DFT results

MgSrBaP₂ in Cmc2₁, (130)-oriented surface
functional: r2SCAN+rVV10
surface energy γ: 0.81 J m-2

Al2BiAs in P-4m2
functional: r2SCAN+rVV10
density ρ: 5.21 g/cc
energy relative to the most stable decomposition products: 77 meV atom⁻¹
E_coh per atom: 3.50 eV/atom

Bi₅S₇ in C2/m, (201)-oriented surface
functional: r2SCAN+rVV10
surface energy γ: 0.29 J m-2

Ho2CF2 in P-3m1
functional: hybrid DFT (HSE06)
remark: 4f levels left out
computed E_g^dir: 2.11 eV

Ca2HgTl in Amm2
functional: DFT (r2SCAN)
bulk modulus: 37 GPa

Al₇BN₈ in Cm
functional: DD-RSH-CAM
computed band gap: 5.95 eV

ordered Mg₀.₇₅Zn₀.₂₅Te in P4̄3m
functional: AMSET without the carriers' screening of phonons (r2SCAN's bands fitted to HSE06's, with spin-orbit coupling)
ratio of POP to total scattering rate for holes in the pristine crystal at T = 900 K: 91 %
best-to-worst-axis S²σ ratio at 900 K from AMSET, at the hole concentration that maximises the best-axis S²σ: 1.0
p-type PF_max (AMSET, best axis, 900 K): 11.7 μW/(cm K²)
σ (p = 10¹⁹ cm⁻³, 900 K, AMSET): 9 S/cm
μ_h (p = 10¹⁹ cm⁻³, 900 K, AMSET): 6 cm2/V·s

RbReO4 in I41/a
functional: DFT (r2SCAN)
formation energy from the elements: -2.05 eV/atom
measured: formation enthalpy = -1102.9 kJ/mol (298 K)

V2Si4O11 in P-1
functional: r2SCAN+U
formation energy from the elements: -2.86 eV/atom

Ta₂Ba₃O₈ in I4₁/a, (100)-oriented surface
functional: DFT (r2SCAN)
surface energy γ: 0.66 J m-2

sodium yttrium oxide in C2/c
functional: DFT (r2SCAN)
ω_max(Γ) without LO-TO splitting: 555 cm⁻¹
position of the strongest Raman peak between 120 and 400 cm⁻¹: 366 cm⁻¹
Raman efficiency of the most intense line between 120 and 400 cm⁻¹: 17.0 10⁻⁹ per cm and steradian
integrated intensity of the strongest Raman peak between 120 and 400 cm⁻¹ relative to the whole spectrum: 14 %
differential Raman cross-section per unit volume summed over all non-LO lines between 120 and 400 cm⁻¹: 79.1 10⁻⁹ per cm and steradian

Sr2ZnF2 in I4/mmm
functional: DFT (r2SCAN)
net magnetization: 0.00 μ_B/atom

ordered In₀.₇₅Al₀.₂₅N in Cm
functional: DFT (r2SCAN)
ε_∞ (r2SCAN): 6.76

NdB in Cmcm
functional: linear response in r2SCAN
electron-phonon coupling constant: 0.50

ZrY₂N₃ in C2/m, (101̄)-oriented surface
functional: DFT (r2SCAN)
work function: 1.65 eV

ordered BeTe₀.₇₅S₀.₂₅ in P4̄m2
functional: r2SCAN+rVV10
bulk modulus: 68 GPa

cubic spinel zinc indate, gap: own, wavelength: 589, thickness: 500
functional: r2SCAN+rVV10
computed absorption onset offset E_onset − E_g: 0.48 eV
computed Kane energy at the minimum direct band gap: 0.00 eV
n at 589 nm: 2.20
birefringence value (Δn) at λ = 589 nm: 0.000

Mo₅SrO₈ in P2₁/c
functional: HSE06, of the electrons alone, at long wavelengths
Δn: 0.898
n: 3.193

NbHf₂C₃ in P3̄m1, (101̄2)-oriented surface
functional: DFT (r2SCAN)
work function: 3.62 eV

ScMgCsS₃ in Cmcm
functional: DFT (r2SCAN)
phononic thermal conductivity κ_ph parallel to the crystallographic a axis at room temperature from the BTE at the r2SCAN level: 3.22 W/mK
b-axis lattice thermal conductivity at room temperature from the Boltzmann transport equation with r2SCAN: 0.91 W/mK
c-axis phonon thermal conductivity κ_ph at room temperature (Boltzmann transport equation, r²SCAN meta-GGA): 2.56 W/mK
phonon mean free path at 50% cumulative lattice thermal conductivity at room temperature (BTE, r2SCAN): 7.8 nm
isotopically pure average lattice thermal conductivity at room temperature (r2SCAN, BTE): 2.26 W/mK
4-phonon to total scattering rate ratio for heat-carrying modes (phonon BTE, r2SCAN, 300 K): 15.0 %

Mg₃SiO₅ in P6₃mc
functional: DFT (r2SCAN)
average volume per atom: 10.7 Å³ per atom

Ni3CuN in Pm-3m
functional: DFT (r2SCAN)
bulk modulus: 219 GPa

Ba4In6O13 in Iba2
functional: DFT (r2SCAN)
average volume per atom: 15.8 Å³ per atom
measured: volume = 15.51 Å³/atom (diffraction)

SrAg2GeS4 in I-42m
functional: DFT (r2SCAN)
computed band gap: 0.76 eV
measured: band gap = 1.73 eV (tetragonal Ag2BaGeS4 type, powder, diffuse reflectance)

In₄AgBa in Cmcm
functional: DFT (r2SCAN)
shear modulus: 22 GPa
Young modulus: 56 GPa

aluminium vanadate in P1̄
functional: Boltzmann equation in r2SCAN
off-diagonal share of the lattice thermal conductivity at room temperature from r2SCAN Boltzmann transport: 8.01 %
κ_ph anisotropy (most conductive over least conductive direction) at room temperature in r2SCAN: 1.35
lowest directional κ_L at room temperature (r2SCAN): 6.83 W/mK
average frequency-normalised phonon broadening at room temperature at the r2SCAN level: 1.3 %
direction-averaged lattice contribution to the thermal conductivity at room temperature from Boltzmann transport theory at the r2SCAN level: 8.08 W/mK

SrSe3 in Pc
functional: r2SCAN+rVV10
density ρ: 4.77 g/cc
energy relative to the most stable decomposition products: 45 meV atom⁻¹
E_coh per atom: 3.66 eV/atom

ZnCe₂As₄ in Cmm2
functional: r2SCAN+rVV10
remark: the magnetic order is undecided
net magnetization: 0.00 μ_B/atom

AlInSeS₂ in Cc
functional: hybrid DFT (HSE06)
computed E_g^dir: 2.73 eV

YScAl in P63/mmc
functional: r2SCAN, with independent particles
imaginary part of the film's refractive index at 193 nm: 2.37
thin-film refractive index (n) at λ = 193 nm: 1.36
layer thickness d (OD = 3, λ = 193 nm): 46 nm

potassium barium phosphate in Pnma
functional: DFT (r2SCAN)
phonon thermal conductivity κ_ph in the direction where it is highest, from the Boltzmann equation with r2SCAN at room temperature: 1.24 W/mK

V₅P₃ in P6₃/mcm, (101̄2)-oriented surface
functional: DFT (r2SCAN)
surface energy γ: 1.59 J m-2